DFT results

Task: estimate the DD-RSH-CAM result for ZnPb₂Ge₂O₇ (space group P4̄2₁m) (at 9 GPa).
Answer: energy at which optical absorption first reaches 10 per micrometre 5.705 eV, optical reflectivity at a wavelength of 589 nm 10.54 %, index of refraction n for 589 nm light 1.961, Im(ñ) at 589 nm 0.000, index of refraction n for 193 nm light 2.700 and Im(ñ) at 193 nm 0.712

Q: What does DD-RSH-CAM give for Pb₂ZrTiO₆ (PZT 50/50) (space group P4/mmm)?
A: The energy at which optical absorption first reaches 10 per micrometre is 4.666 eV, the optical reflectivity at a wavelength of 589 nm is 17.75 %, the index of refraction n for 589 nm light is 2.456, the Im(ñ) at 589 nm is 0.000, the index of refraction n for 193 nm light is 2.929 and the Im(ñ) at 193 nm is 1.413.
When PbZr0.5Ti0.5O3 (alloy, P4mm) is measured, the refractive index is 2.54 (film, ellipsometry at 633 nm).

Q: What does DFT (r2SCAN) give for AlGa₄CuTe₈ (space group P4̄2m)?
A: The energy at which optical absorption first reaches 10 per micrometre is 1.804 eV, the optical reflectivity at a wavelength of 589 nm is 32.59 %, the index of refraction n for 589 nm light is 3.515, the Im(ñ) at 589 nm is 0.688, the index of refraction n for 193 nm light is 1.515 and the Im(ñ) at 193 nm is 2.291.

Task: estimate the DFT (r2SCAN) result for Pb₃SeTe₂ (space group I4/mmm).
Answer: energy at which optical absorption first reaches 10 per micrometre 1.504 eV, optical reflectivity at a wavelength of 589 nm 61.06 %, index of refraction n for 589 nm light 6.468, Im(ñ) at 589 nm 3.266, index of refraction n for 193 nm light 1.302 and Im(ñ) at 193 nm 1.210

Q: What does r2SCAN+D3(BJ) give for N (space group P63/mmc) (at 1.5 GPa)?
A: The energy at which optical absorption first reaches 10 per micrometre is 7.863 eV, the optical reflectivity at a wavelength of 589 nm is 3.719 %, the index of refraction n for 589 nm light is 1.478, the Im(ñ) at 589 nm is 0.000, the index of refraction n for 193 nm light is 1.641 and the Im(ñ) at 193 nm is 0.000.
When N2 (solid) at ambient pressure is measured, the refractive index is 1.22 (4 K).

Q: What does hybrid DFT (HSE06) give for Cs2AlGaC4O12 (space group P-1) (+2% uniaxial strain along [100], other dimensions held)?
A: The energy at which optical absorption first reaches 10 per micrometre is 7.108 eV, the optical reflectivity at a wavelength of 589 nm is 5.462 %, the index of refraction n for 589 nm light is 1.610, the Im(ñ) at 589 nm is 0.000, the index of refraction n for 193 nm light is 1.861 and the Im(ñ) at 193 nm is 0.021.

Q: What does hybrid DFT (HSE06) give for ZrHfSi₂C₄ (space group P3m1)?
A: The energy at which optical absorption first reaches 10 per micrometre is 1.558 eV, the optical reflectivity at a wavelength of 589 nm is 35.61 %, the index of refraction n for 589 nm light is 3.335, the Im(ñ) at 589 nm is 1.388, the index of refraction n for 193 nm light is 2.770 and the Im(ñ) at 193 nm is 2.036.

Q: What does PBE0 give for ZnCu₂SiTe₄ (space group Fmm2)?
A: The energy at which optical absorption first reaches 10 per micrometre is 2.430 eV, the optical reflectivity at a wavelength of 589 nm is 30.15 %, the index of refraction n for 589 nm light is 3.425, the Im(ñ) at 589 nm is 0.185, the index of refraction n for 193 nm light is 2.259 and the Im(ñ) at 193 nm is 2.172.

Task: estimate the DFT (PBEsol) result for ZnO (zinc oxide) (space group P3m1) (+2.4% biaxial strain in the (0001) plane).
Answer: energy at which optical absorption first reaches 10 per micrometre 2.467 eV, optical reflectivity at a wavelength of 589 nm 14.23 %, index of refraction n for 589 nm light 2.120, Im(ñ) at 589 nm 0.389, index of refraction n for 193 nm light 2.040 and Im(ñ) at 193 nm 0.700
Experiment gives unstrained ZnO (zincite, P63mc) a refractive index of 2.013 (at 589 nm).

Task: estimate the r2SCAN+D4 result for Hg4Se3S (space group Pm).
Answer: energy at which optical absorption first reaches 10 per micrometre 2.555 eV, index of refraction n for 589 nm light 3.425, Im(ñ) at 589 nm 0.174, index of refraction n for 193 nm light 1.154 and Im(ñ) at 193 nm 1.961

Q: What does hybrid DFT (HSE06) give for RuLa₂LiO₆ (space group P2₁/c)?
A: The energy at which optical absorption first reaches 10 per micrometre is 3.544 eV, the optical reflectivity at a wavelength of 589 nm is 16.78 %, the index of refraction n for 589 nm light is 2.388, the Im(ñ) at 589 nm is 0.000, the index of refraction n for 193 nm light is 2.868 and the Im(ñ) at 193 nm is 0.559.

Task: estimate the HSEsol result for ZnTlI₃ (space group C2/m).
Answer: energy at which optical absorption first reaches 10 per micrometre 3.887 eV, optical reflectivity at a wavelength of 589 nm 15.91 %, index of refraction n for 589 nm light 2.327, Im(ñ) at 589 nm 0.000, index of refraction n for 193 nm light 1.645 and Im(ñ) at 193 nm 1.536

Task: estimate the LAK result for AgCa₂LiCl₆ (space group R3) (at 0.5 GPa).
Answer: energy at which optical absorption first reaches 10 per micrometre 5.847 eV, optical reflectivity at a wavelength of 589 nm 7.747 %, index of refraction n for 589 nm light 1.771, Im(ñ) at 589 nm 0.000, index of refraction n for 193 nm light 2.136 and Im(ñ) at 193 nm 0.315

Task: estimate the r2SCAN+D3(BJ) result for Ni2In-type calcium hydride (space group P6₃/mmc) (started as Cmcm).
Answer: energy at which optical absorption first reaches 10 per micrometre 2.948 eV, optical reflectivity at a wavelength of 589 nm 16.36 %, index of refraction n for 589 nm light 2.358, Im(ñ) at 589 nm 0.000, index of refraction n for 193 nm light 1.354 and Im(ñ) at 193 nm 1.839

Task: estimate the rSCAN result for Mg2As2O7 (space group P-1).
Answer: energy at which optical absorption first reaches 10 per micrometre 5.363 eV, optical reflectivity at a wavelength of 589 nm 7.811 %, index of refraction n for 589 nm light 1.776, Im(ñ) at 589 nm 0.000, index of refraction n for 193 nm light 1.969 and Im(ñ) at 193 nm 0.368

Q: What does DFT (r2SCAN) give for AgLaPbSe₃ (space group P2₁/m) (on the lattice of BaLaAgSe3)?
A: The energy at which optical absorption first reaches 10 per micrometre is 2.349 eV, the optical reflectivity at a wavelength of 589 nm is 31.40 %, the index of refraction n for 589 nm light is 3.531, the Im(ñ) at 589 nm is 0.243, the index of refraction n for 193 nm light is 1.377 and the Im(ñ) at 193 nm is 1.752.

Q: What does hybrid DFT (HSE06) give for AlInIr₂Ti₂Mg₂ (space group P4̄m2) (+1% biaxial strain in the (001) plane, other dimensions held)?
A: The energy at which optical absorption first reaches 10 per micrometre is 1.909 eV, the optical reflectivity at a wavelength of 589 nm is 50.56 %, the index of refraction n for 589 nm light is 5.687, the Im(ñ) at 589 nm is 1.139, the index of refraction n for 193 nm light is 1.766 and the Im(ñ) at 193 nm is 2.793.

Task: estimate the DFT (PBEsol) result for Al₄GaInSb₄P₂ (space group Cm).
Answer: energy at which optical absorption first reaches 10 per micrometre 1.948 eV, optical reflectivity at a wavelength of 589 nm 40.97 %, index of refraction n for 589 nm light 4.410, Im(ñ) at 589 nm 0.782, index of refraction n for 193 nm light 0.863 and Im(ñ) at 193 nm 2.279

Task: estimate the hybrid DFT (HSE06) result for Bi₃Ba₄LiO₁₂ (space group Im3̄m).
Answer: energy at which optical absorption first reaches 10 per micrometre 3.753 eV, optical reflectivity at a wavelength of 589 nm 13.33 %, index of refraction n for 589 nm light 2.150, Im(ñ) at 589 nm 0.002, index of refraction n for 193 nm light 2.128 and Im(ñ) at 193 nm 0.444

Task: estimate the M06-2X result for BiInRb₂Br₆ (space group Fm3̄m) (on the lattice of Rb2InBiI6).
Answer: energy at which optical absorption first reaches 10 per micrometre 4.729 eV, optical reflectivity at a wavelength of 589 nm 7.838 %, index of refraction n for 589 nm light 1.778, Im(ñ) at 589 nm 0.000, index of refraction n for 193 nm light 1.948 and Im(ñ) at 193 nm 1.011

Q: What does hybrid DFT (HSE06) give for HfAl₂BaO₆ (space group R3̄)?
A: The energy at which optical absorption first reaches 10 per micrometre is 6.925 eV, the optical reflectivity at a wavelength of 589 nm is 7.315 %, the index of refraction n for 589 nm light is 1.742, the Im(ñ) at 589 nm is 0.000, the index of refraction n for 193 nm light is 2.034 and the Im(ñ) at 193 nm is 0.096.

Task: estimate the hybrid DFT (HSE06) result for YGeTaO₆ (space group P312) (-2% biaxial strain in the (0001) plane).
Answer: energy at which optical absorption first reaches 10 per micrometre 5.966 eV, optical reflectivity at a wavelength of 589 nm 10.89 %, index of refraction n for 589 nm light 1.985, Im(ñ) at 589 nm 0.000, index of refraction n for 193 nm light 2.789 and Im(ñ) at 193 nm 0.617

Task: estimate the DFT (PBEsol) result for Pd₂TiZrSi₂ (space group R3m).
Answer: energy at which optical absorption first reaches 10 per micrometre 1.515 eV, optical reflectivity at a wavelength of 589 nm 59.40 %, index of refraction n for 589 nm light 5.369, Im(ñ) at 589 nm 3.511, index of refraction n for 193 nm light 1.442 and Im(ñ) at 193 nm 2.726

Q: What does hybrid DFT (HSE06) give for BiScNa₂Se₂S₂ (space group P2/m) (+0.5% biaxial strain in the (001) plane)?
A: The energy at which optical absorption first reaches 10 per micrometre is 3.259 eV, the optical reflectivity at a wavelength of 589 nm is 23.00 %, the index of refraction n for 589 nm light is 2.843, the Im(ñ) at 589 nm is 0.000, the index of refraction n for 193 nm light is 1.535 and the Im(ñ) at 193 nm is 2.129.